Task: estimate the r²SCAN result for Al2STe2 (Imm2).
Answer: volume 30 Å^3/atom

Task: estimate the r²SCAN result for CaF2-type FeSi$_{2}$ (-0.5% (111) biaxial strain).
Answer: volume 13 Å^3/atom
Experimentally, unstrained FeSi2 (P4/mmm) has a volume of 12.47 Å³/atom (diffraction).

Task: estimate the PET-OMAD-S (machine-learned potential) result for Rb2ZrCl2I4 (C2/m).
Answer: volume 37 Å^3/atom

Q: What does Stillinger-Weber (force field) give for CdZn$_{2}$S$_{3}$ (No. 157)?
A: The volume is 21 Å^3/atom.

Task: estimate the rVV10 result for Zr2SSeTe2 (P3m1).
Answer: volume 28 Å^3/atom

Q: What does BEEF-vdW give for In$_{2}$AgZn (No. 6)?
A: The volume is 23 Å^3/atom.

Q: What does TM give for MgCdSe$_{2}$ (No. 115) (-2.4% (001) biaxial strain)?
A: The volume is 27 Å^3/atom.

Q: What does GFN1-xTB (tight binding) give for Si$_{3}$Ge$_{2}$Sn (No. 119)?
A: The volume is 24 Å^3/atom.

Q: What does SevenNet-0+D3(BJ) (machine-learned potential) give for CdHgS2 (I-42d)?
A: The volume is 26 Å^3/atom.

Q: What does r²SCAN give for GaAl$_{2}$N$_{3}$ (No. 186) (pressurized to 8 GPa)?
A: The volume is 10 Å^3/atom.

Q: What does PET-OMAD-S (machine-learned potential) give for MgScNO (No. 123) (pressurized to 5 GPa)?
A: The volume is 10 Å^3/atom.

Task: estimate the r²SCAN result for Zn2KBO3Cl2 (#155).
Answer: volume 21 Å^3/atom

Q: What does PET-OMAD-S (machine-learned potential) give for TiHfNbC$_{3}$ (No. 44)?
A: The volume is 11 Å^3/atom.

Q: What does LAK give for PdAu2In (P4/mmm)?
A: The volume is 19 Å^3/atom.

Q: What does r²SCAN+D3(BJ) give for La$_{2}$HfZrN$_{2}$O$_{4}$ (No. 5)?
A: The volume is 14 Å^3/atom.

Q: What does r²SCAN+D3(BJ) give for ZrTiVS6 (Cm)?
A: The volume is 20 Å^3/atom.